First-principles data

| Formula | Symmetry | Case | Theory | Volume [Å³/atom] | experimental value |
|---|---|---|---|---|---|
| Ag2O3 (silver sesquioxide) | Fdd2 | - | r2SCAN0 | 12.3 | volume 12.36 Å³/atom (diffraction) |
| Au2 Sr1 Zr1 | P4/mmm | - | PET-OMat-S (machine-learned potential) | 23.9 | - |
| O3 Pb1 Zn1 | R-3 | - | DFT (r2SCAN) | 12.3 | - |
| Hf2 Ru1 Zr1 | P4mm | - | DFT (r2SCAN) | 19.7 | - |
| Ru3 Ti5 | P4/mmm | - | DFT (r2SCAN) | 14.9 | - |
| B1 Ga2 In2 N5 | I-4m2 | - | hybrid DFT (HSE06) | 11.5 | - |
| Ba1 Cu2 S4 Si1 | I-42m | - | DFT (LDA) | 19.8 | - |
| Bi2 Ge1 Sn1 Te5 | R3m | +1.6% uniaxial strain along [1-100] | r2SCAN+rVV10 | 33.2 | - |
| Ca4Ni | Pm-3m | - | hybrid DFT (HSE06) | 35.4 | - |
| ZnMoO4 (zinc molybdenum oxide) | P2_1/c | - | DFT (PBEsol) | 26.1 | ZnMoO4 (P-1): volume 14.27 Å³/atom (diffraction) |
| Cs2Ti2O5 (cesium dititanate) | C2/m | - | SevenNet-0 (machine-learned potential) | 18.8 | - |
| Hg2 Mg2 S3 Se1 | R3m | - | hybrid DFT (HSE06) | 25.1 | - |
| Co1 Cr2 | Fd-3m | -1% biaxial strain in the (111) plane | DFT (LDA) | 10.7 | - |
| HfTiC2 | Pmmn | - | PET-OMAD-S (machine-learned potential) | 11.1 | - |
| Al1 B1 N2 | R3m | at 3 GPa | DFT (PBEsol) | 8.1 | - |
| B5 N4 P1 | I-4 | +1.6% uniaxial strain along [001] | DFT (r2SCAN) | 7.1 | - |
| B1 In3 P4 | P-4m2 | - | DFT (r2SCAN) | 21.7 | - |
| Co1 Cu2 Ni3 Sn2 | Fmmm | - | WC | 12.8 | - |
| 27R-carborundum | - | -2% uniaxial strain along [0001] | DFT (PBEsol) | 10.2 | unstrained SiC (27-layer polytype, R3m): volume 10.34 Å³/atom (diffraction) |
| C2 Hf1 Sc2 | Immm | - | DFT (r2SCAN) | 15.3 | - |
| Cs1 H1 Na1 P1 | P3m1 | at 2 GPa | MACE-MPA-0+D3(BJ) (machine-learned potential) | 22.9 | - |
| C4 Si3 W1 | Amm2 | -4.5% biaxial strain in the (001) plane | DFT (PBEsol) | 10.5 | - |
| As2 In4 N1 P1 | P3m1 | -1.5% biaxial strain in the (10-10) plane | DFT (r2SCAN) | 24.0 | - |
| Ag1 Zn2 Zr1 | P4/mmm | - | hybrid DFT (HSE06) | 17.3 | - |
| Mg1 Pb3 Se4 | P4/mmm | - | PET-OMat-S (machine-learned potential) | 28.1 | - |
| Al1 As4 Ga2 In1 | I-4 | - | vdW-DF3-opt2 | 24.5 | - |
| Cu1 V5 | Cmmm | - | PET-OMat-S (machine-learned potential) | 13.2 | - |
| LaAg2Al2 | I4/mmm | - | SOGGA11 | 22.4 | - |
| Ar (argon) | P6_3/mmc | at 3 GPa | rVV10 | 26.7 | - |
| Ca2V2O7 (calcium pyrovanadate) | C2/m | - | PET-OMAD-S (machine-learned potential) | 14.6 | - |
| YPd2Al | P63/mmc | at 9 GPa | DFT (r2SCAN) | 17.5 | - |
| Li1 S2 Y1 | P-3m1 | - | DFT (LDA) | 19.3 | - |